First-principles data

[hybrid DFT (HSE06)] Sr7Zr(BO3)6 (space group R-3): calculated minimum direct band gap = 5.89 eV, calculated E_g^SOC = 5.86 eV
[DFT (r2SCAN)] 9M-barium iridium trioxide (remark: the magnetic order is undecided): magnetic moment per atom = 0.00 μB/atom [experiment: net moment = 0.006 μB/atom (a weak ferromagnet's, saturated only at 20 T, at 5 K)]